NbZrHfN2 (No. 160)
functional: PBEsol
elastic constant C33: 414.8 GPa
elastic constant C44: 131.8 GPa
Poisson's ratio (Hill average): 0.266

CuAgAuY3Mg3 (No. 143), neutral B interstitial, 27-atom supercell
functional: PBEsol
density of states within about 0.4 eV of the Fermi level: 0.744 states/eV per atom

mercury(II) iodide, neutral vacancy on the Hg sublattice in a sheet, 24-atom supercell
functional: HSE06
remark: doubtful
electron affinity: 4.5 eV

CuZrI6 (C2), neutral Zr vacancy, 32-atom cell
functional: HSE06+D3(BJ)
remark: doubtful
theoretical widest gap near the Fermi level: 0.657 eV

C40 NbSi2 (P6222), (0001) surface, 11.0 Å film
functional: PBEsol
density of states within about 0.2 eV of the Fermi level: 0.752 states/eV per atom

Hf4RhAu (P4/mmm), Ti substituting for Hf (13-fold site), 1 in 16
functional: PBEsol
density of states within about 0.4 eV of the Fermi level: 0.608 states/eV per atom

hexagonal close-packed aluminum, Ga on a lattice site, on 1 of 48 sublattice sites
functional: PET-MAD-S 1.6 (machine-learned potential)
substitution energy: 0.2 eV

MgZn4S3Te2 (R3m)
functional: OFR2
theoretical smallest direct gap: 0.508 eV

Bi2Ni (No. 205), (1 1 0) surface plane, d_slab = 9.2 Å
functional: vdW-DF3-opt1
work function: 4.2 eV

elpasolite CrNaK2F6, (1 1 0) surface plane, d_slab = 8.8 Å
functional: LDA
largest spin moment on one atom: 2.688 μB

MoCrAs2 (No. 26), (1 1 0) surface plane, d_slab = 14.5 Å
functional: PBEsol
remark: doubtful
mean distance to the nearest neighbour: 2.423 Å
distance between the film's outermost nuclei: 13.68 Å
shortest distance between two atoms: 2.364 Å

Ta2Hf3C5 (No. 12), neutral Hf-on-Ta antisite, 30-atom simulation cell, with respect to the elemental phases
functional: HSE06
remark: doubtful: it includes the strain energy of another functional's geometry
formation energy: -0.6 eV

calcium titanate-type magnesium aluminum oxide, Ag at the Al position, on 1 of 12 sublattice sites
functional: PET-OMat-S (machine-learned potential)
substitution energy: 9.0 eV

PdPt3V2 (No. 65)
functional: r²SCAN
density of states within about 0.2 eV of the Fermi level: 1.004 states/eV per atom

Pd3Pt4Ru (No. 139), (1 0 0) surface plane, d_slab = 9.7 Å
functional: mBEEF
density of states within about 0.2 eV of the Fermi level: 1.577 states/eV per atom

Ag3O (No. 162), neutral vacancy on the Ag sublattice, O-rich case, periodic cell with 24 atoms
functional: HSE06
remark: doubtful: it includes the strain energy of another functional's geometry
formation energy: 1.6 eV

Al2AgNi (No. 123)
functional: r²SCAN
lattice constant a: 2.886 Å
lattice constant c: 6.683 Å

BaCuBi (P63/mmc), neutral Ba vacancy, 24-atom cell, from the pure elements
functional: PBEsol+D3(BJ)+SOC
remark: doubtful: it includes the strain energy of another functional's geometry
formation energy: 4.0 eV

Co (R-3m), (0001) surface, 6.7 Å film
functional: r2SCAN+rVV10
net magnetic moment: 1.9 μB per atom

uranium arsenide (No. 225), Si at the As position, on 1 of 16 sublattice sites
functional: r²SCAN
remark: doubtful: it includes the strain energy of another functional's geometry
substitution energy: 1.7 eV

Tl4InBr5 (I4/m), (100) surface, 20.7 Å film
functional: HSE12s+SOC
theoretical band gap: 2.6 eV

B1 neptunium monotelluride
functional: PBEsol
volume: 28 Å³ per atom

Pd5Y2Si2 (No. 123)
functional: r²SCAN
lattice constant a: 4.136 Å
lattice constant c: 8.970 Å

PtHf3Se8 (No. 12)
functional: HSE06+D3
theoretical band gap: 1.0 eV

AlZnPdRh (No. 99)
functional: BLYP
density of states within about 0.2 eV of the Fermi level: 0.325 states/eV per atom
mean Fermi velocity: 5.821 10⁵ m/s

LaRhPdSi2 (I-4m2), neutral Si interstitial, 25-atom cell
functional: PBEsol
density of states within about 0.4 eV of the Fermi level: 0.553 states/eV per atom

SnCd2Pb2S5 (No. 166), F at the S position (next to 3 Cd and 3 Pb), on 1 of 20 sublattice sites
functional: HSE06
theoretical gap between filled and empty levels: 0.000 eV

Mg5Sc6Al (Cmmm)
functional: HSE06
density of states within about 0.4 eV of the Fermi level: 0.703 states/eV per atom

AlGa4P2As3 (No. 44), neutral As-on-Al antisite, 50-atom supercell
functional: r²SCAN
theoretical widest gap near the Fermi level: 0.744 eV
theoretical gap between filled and empty levels: 0.744 eV

ordered Mg0.25Zn0.75Te (No. 156), (11-20) surface plane, d_slab = 8.7 Å
functional: HSE06
theoretical band gap: 3.0 eV
observed: bulk Mg0.25Zn0.75Te (alloy, F-43m): band gap = 2.4 eV (UV-vis-NIR transmittance)

Al3IrLa (No. 107), (1 0 0) surface plane, d_slab = 6.4 Å
functional: r2SCAN+D3(BJ)
surface energy: 1.6 J/m²

Au6CsFrSe4 (No. 12)
functional: HSE06
remark: doubtful: it includes the strain energy of another functional's geometry
energy of mixing from FrAu3Se2 and CsAu3Se2 in the P-3m1 structure: 0.034 meV/atom